Calculated properties

Q: What does r²SCAN give for rhombohedral BaSbO3Br (R-3)?
A: The computed E_gap is 3.40 eV.

Task: estimate the r2SCAN, of the electrons alone, at long wavelengths result for TlSbO3 (Fd-3m).
Answer: Δn 0.000 and refractive index 2.450

Q: What does r²SCAN give for trigonal AgSnSeI (P3m1)?
A: The atomic volume is 32.4 Å³/atom.

Task: estimate the r2SCAN, of the electrons alone, at long wavelengths result for orthorhombic MoTe2O7 (Pmn21).
Answer: Δn 0.111 and refractive index 2.089

Q: What does r2SCAN+rVV10 give for NbSeS (P63mc)?
A: The computed E_gap is 0.00 eV.

Task: estimate the HSE result for Ba3GeN3H (R3m).
Answer: computed lowest direct bandgap 1.46 eV and density 5.17 g/cm3

Task: estimate the HSE result for trigonal Tl2TiF6 (P-3m1).
Answer: computed lowest direct bandgap 5.02 eV

Q: What does GGA-PBEsol give for rhombohedral Pd2Cu2Zn3Sn2 (R-3m)?
A: The magnetization M is 0.00 Bohr magnetons per atom.

Q: What does r²SCAN give for orthorhombic YAlSn (Cmcm)?
A: The magnetization M is 0.00 Bohr magnetons per atom.

Task: estimate the r2SCAN+rVV10 result for TlBiS2 (R3m).
Answer: atomic volume 27.0 Å³/atom
Experimentally, TlBiS2 (R-3m) has a volume of 26.59 Å³/atom (295 K, diffraction).

Q: What does r²SCAN give for BiNbO4 (P-1)?
A: The computed lowest direct bandgap is 3.06 eV.
In the lab, BiNbO4 (P-1) shows a band gap of 3.36 eV (powder, diffuse reflectance).

Task: estimate the r²SCAN result for monoclinic BiP3O9 (P21/c).
Answer: E_f -2.17 eV/atom